At the r²SCAN level, rhombohedral Ni3PbBiS2 (R-3m) shows a formation energy per atom of -0.33 eV per atom.
According to r²SCAN, rhombohedral V3Cr2Al2C3 (R-3m) (no spin) has a formation energy per atom of -0.38 eV per atom.
According to r2SCAN+U, rhombohedral Ni2FeSbO6 (R3) has a formation energy per atom of -1.51 eV per atom.
According to r²SCAN, monoclinic La2CuFeO6 (P21/c) has a formation energy per atom of -2.54 eV per atom.
At the r2SCAN+U level, monoclinic CaFeO(AsO4) (C2/c) shows a formation energy per atom of -2.15 eV per atom.
At the r2SCAN+rVV10 level, tetragonal KNaIn2Te4 (I422) shows a formation energy per atom of -0.80 eV per atom.
According to r²SCAN, orthorhombic Ti6AlGe (Amm2) has a formation energy per atom of -0.30 eV per atom.
According to r²SCAN, LiC6I (P3) has a formation energy per atom of -0.32 eV per atom.
At the r²SCAN level, cubic TaZn3 (Pm-3m) (no spin) shows a formation energy per atom of -0.11 eV per atom.
According to r²SCAN, LaCoN (P63/mmc) has a formation energy per atom of -0.74 eV per atom.
According to r2SCAN+rVV10, trigonal Na2Nb3Tc3Te6 (P31) has a formation energy per atom of -0.62 eV per atom.
According to GGA-PBE, hexagonal ScCuGe (P-62m) has a formation energy per atom of -0.66 eV per atom.
At the r²SCAN level, Cd2Cr4SeS7 (R3m) shows a formation energy per atom of -0.99 eV per atom.
At the r2SCAN+U+rVV10 level, Mo3O3Cl11 (P1) shows a formation energy per atom of -1.07 eV per atom.
At the r²SCAN level, beta-TiCu4 shows a formation energy per atom of -0.09 eV per atom. Experiment gives it a formation enthalpy of -27.65 kJ/mol (calorimetry).
According to r²SCAN, KNaRe2O8 (I-4) has a formation energy per atom of -2.01 eV per atom.
According to r²SCAN, orthorhombic Cu3NbTe2Se2 (Cmm2) has a formation energy per atom of -0.48 eV per atom.
At the r²SCAN level, Ta3Nb (Fm-3m) shows a formation energy per atom of 0.00 eV per atom.
At the GGA-PBE level, Zr2TiIn (P4/mmm) shows a formation energy per atom of -0.19 eV per atom.
According to r2SCAN+U, rhombohedral ThV2O7 (R-3m) has a formation energy per atom of -2.91 eV per atom.
According to r²SCAN, tetragonal BaAgCuS2 (P4/nmm) has a formation energy per atom of -1.07 eV per atom.
At the r²SCAN level, cubic Ti2TcBe (Fm-3m) shows a formation energy per atom of -0.35 eV per atom.
According to r2SCAN+rVV10, orthorhombic TlAl2F7 (Cmcm) has a formation energy per atom of -3.52 eV per atom.
At the r2SCAN+U level, rhombohedral CeNiCl6 (R-3) shows a formation energy per atom of -1.71 eV per atom.
At the r²SCAN level, tetragonal Zr3Ru (I-42m) shows a formation energy per atom of -0.30 eV per atom.
At the HSE level, trigonal SrZnBiH (P3m1) shows a formation energy per atom of -0.59 eV per atom.
At the r2SCAN+rVV10 level, monoclinic ordered Ba0.5Ca0.5Cl2 (P21/c) shows a formation energy per atom of -2.88 eV per atom.
According to PBE0, cubic SrSiF6 (Fm-3m) has a formation energy per atom of -3.69 eV per atom.
At the r²SCAN level, rhombohedral LuCu3S3 (R-3) shows a formation energy per atom of -0.98 eV per atom.
At the r²SCAN level, monoclinic K5IO6 (C2/m) shows a formation energy per atom of -1.37 eV per atom.
At the r2SCAN+U level, monoclinic K2Cr2O5 (C2/m) shows a formation energy per atom of -2.04 eV per atom.
At the r²SCAN level, monoclinic TlRh5S8 (C2/m) shows a formation energy per atom of -0.57 eV per atom.